Within HSE06+BSE, ScNbO4 (space group Cmcm) is found to have a binding energy of the lowest zero-momentum exciton of 0.539 eV, a R at 589 nm of 12.48 % and a refractive index at 589 nm of 2.093.
A (100)-oriented slab of ScIn4N5 (about 7 Å thick ({310} on the underlying cubic axes)) was studied in HSE06, where its VBM depth below vacuum equals 4.69 eV.
A (110)-oriented slab of Ta3Cr (about 9 Å thick, with W for the outermost Cr) was studied in r2SCAN, where its DOS within ~0.2 eV of E_F equals 0.938 states/eV per atom.
Neutral Vac_C (site 2 of 2) in Hf7C3 (space group R-3m, no. 166) (30-atom cell, Hf-rich) was studied in MACE-MPA-0 (machine-learned potential), where its defect formation energy equals 0.25 eV.
Within MS0, Ir_Rh in RhAl3 (space group P42/mnm, no. 136) (1 in 8) is found to have a DOS within ~0.4 eV of E_F of 0.213 states/eV per atom.
Within r2SCAN+SOC, a VIr5(100) slab (space group Cmmm, no. 65) (7.6 Å film) is found to have an E_vac − E_F of 5.25 eV.
Within r2SCAN, Ca substituting for Y in YRuCu (space group C2/m) (1 in 12) is found to have a lattice constant a of 9.302 Å, a b of 5.126 Å, a lattice constant c of 5.110 Å, an average distance from the dopant site to its 16 nearest neighbors of 3.118 Å and a volume change per atom of 0.032 %.
Neutral Vac_Hf (site 2 of 2) in BaHf4S8 (space group R-3m, no. 166) (26-atom cell) was studied in MS-PBEl, where its DOS within ~0.4 eV of E_F equals 0.360 states/eV per atom.
Neutral Vac_Se in Be2SeTe (space group P-4m2, no. 115) (32-atom cell, from the pure elements) was studied in MS1 (remark: doubtful: it includes the strain energy of another functional's geometry), where its defect formation energy equals 5.15 eV.
Within M08-SO, Sr2ScRuO6 (space group R-3) (remark: not the ground state) is found to have a calculated widest gap in the density of states around E_F of 5.832 eV, a calculated occupied-unoccupied gap of 5.832 eV and a largest atomic spin magnetic moment of 2.440 Bohr magnetons. In experiments on Sr2ScRuO6 (P21/c), the ordered moment is 1.97 μB (for Ru, 3 K, neutron powder diffraction).
Cd_Sn in hexagonal Ti3Sn (1 in 6) was studied in AM05, where its DOS within ~0.4 eV of E_F equals 1.224 states/eV per atom.
The (110) surface of MgZr2Pt (space group P4mm) (7.0 Å film) was studied in mBEEF, where its E_vac − E_F equals 3.88 eV.
Within r2SCAN, Fe_Al in Cu2Sb-type MnAlGe (1 in 8) is found to have a lattice constant a of 3.839 Å, a lattice constant c of 6.004 Å, an average distance from the dopant site to its 9 nearest neighbors of 2.635 Å and a volume change per atom of -0.585 %.
Within PBEsol+DMFT, Pd_Ga in wurtzite GaP (1 in 18) is found to have a max. long-lived d moment (PM state) of 0.078 Bohr magnetons and a largest instantaneous d-shell moment m_inst of 0.725 Bohr magnetons.
BaCuMnSe3 (space group Cmcm, no. 63) was studied in PBEsol, where its net magnetic moment μ equals 0.67 Bohr magnetons per atom.
Within PBEsol, SrZnAsF (space group P4/nmm, no. 129) is found to have a volume of 18.6 A^3/atom.